[HSE06] sillenite Bi12SiO20: E_form = -1.3 eV/atom
[HSEsol] HgZn3Se4 (Pmn21): E_form = -0.7 eV/atom
[PBEsol] B20 FeSi: E_form = -0.6 eV/atom [lab value: formation enthalpy = -75 kJ/mol]
[r2SCAN] Ca2Rh3P (P4132): E_form = -0.8 eV/atom
[r2SCAN] Ga2CS (I-42d): E_form = -0.3 eV/atom
[r2SCAN] CsCuZrSe3 (Cmcm): E_form = -1.3 eV/atom
[r2SCAN] MgV2O6 (P-1): E_form = -2.7 eV/atom [lab value: MgV2O6 (C2/m): formation enthalpy = -2200 kJ/mol (298 K, Kubaschewski's thermochemical tables)]
[r2SCAN] PrPd4Ag (P4/mmm): E_form = -0.5 eV/atom
[r2SCAN] K2Mo3O10 (C2/c): E_form = -2.2 eV/atom
[r2SCAN] Ba2NbO4 (I4/mmm): E_form = -3.0 eV/atom
[r2SCAN] tetragonal Ba2YTaO6: E_form = -3.5 eV/atom
[r2SCAN] alpha-Zr5Si4: E_form = -1.0 eV/atom [lab value: formation enthalpy = -195.3 kcal/mol (298 K)]
[r2SCAN] Ga4V2O9 (C2/m): E_form = -2.3 eV/atom
[r2SCAN+rVV10] CuMn3Br8 (C2/m): E_form = -1.0 eV/atom
[r2SCAN+rVV10] Ag2PbF8 (C2/m): E_form = -1.6 eV/atom
[r2SCAN] Y2Ir2Zn (Immm): E_form = -0.8 eV/atom
[r2SCAN] Na4Hf5O12 (P-3m1): E_form = -3.2 eV/atom
[r2SCAN+rVV10] Rh2Cu3 (R-3m): E_form = 0.0 eV/atom
[r2SCAN+rVV10] InGeSe3 (P-31m): E_form = -0.5 eV/atom
[HSE06] Nd2Mo4O15 (P-1): E_form = -2.4 eV/atom
[r2SCAN] BiSnSbO6 (P312): E_form = -1.6 eV/atom
[r2SCAN] alpha-MnTe (P63/mmc): E_form = -0.6 eV/atom [lab value: formation enthalpy = -26.6 kcal/mol (298 K, calorimetry)]
[HSEsol] BaZn2O3 (Immm): E_form = -2.0 eV/atom
[r2SCAN+rVV10] Cs2AgNbTe4 (Fddd): E_form = -0.8 eV/atom